MoP2 [C2/m, No. 12], (100) facet, 3.7 Å thick film / DFT-PBE / average distance from each atom to its closest neighbor: 2.439 Å / slab thickness between the outermost nuclei: 1.859 Å / shortest interatomic distance: 2.439 Å
TiWGe [P-62m, No. 189] / DFT-PBEsol / cell volume per atom: 15 Å³/atom
Si3C [Imm2], (110) surface, 6.5 Å film / DFT-r2SCAN / N(E) within ~0.2 eV of EF: 0.244 states/eV per atom
ordered Hg0.5Zn0.5Se [P3m1, No. 156], (11-20) facet, 6.2 Å thick film / DFT-PBEsol / VBM depth below vacuum: 5.7 eV
In4AsN3 [P-43m, No. 215] / GFN1-xTB (tight binding) / bulk modulus: 70 GPa
Janus SnSSe [P3m1, No. 156], 2D sheet, 2L / HSE06@PBE / calculated band gap: 1.5 eV [expt.: SnSSe (alloy, P-3m1): band gap 1.59 eV (nanostructure, diffuse reflectance)]
TiTaSiGe [Pmm2] / DFT-PBE / bulk modulus: 151 GPa
BaAl4 [I4/mmm, No. 139], (100) facet, 9.2 Å thick film / DFT-PBE / average distance from each atom to its closest neighbor: 2.864 Å / slab thickness between the outermost nuclei: 7.134 Å / shortest interatomic distance: 2.676 Å
ordered Sn0.0625Ge0.0625Si0.875 [Cm, No. 8] / GFN1-xTB (tight binding) / longitudinal wave velocity of the polycrystalline aggregate: 7.186 km s⁻¹ / shear sound speed (polycrystalline): 3.980 km s⁻¹ / Debye temperature from elastic constants: 466.8 K
Sb2Se3 [Pnma] / GLLB-SC / calculated band gap: 1.5 eV [expt.: band gap 1.2 eV (300 K)]
Na2MgSeS [I212121, No. 24] / LAK (remark: doubtful: the cell isn't fully relaxed) / reciprocal of the direction-averaged inverse hole effective mass: 4.133 m₀ / formation energy referenced to the P-4m2 phases of Na2MgSe2 and Na2MgS2: 2.230 meV/atom
Au2In3Sn [R-3m, No. 166], Cd replacing Au (next to 5 In and 3 Sn), 8.33% Cd doping / DFT-PBE / N(E) within ~0.4 eV of EF: 0.340 states/eV per atom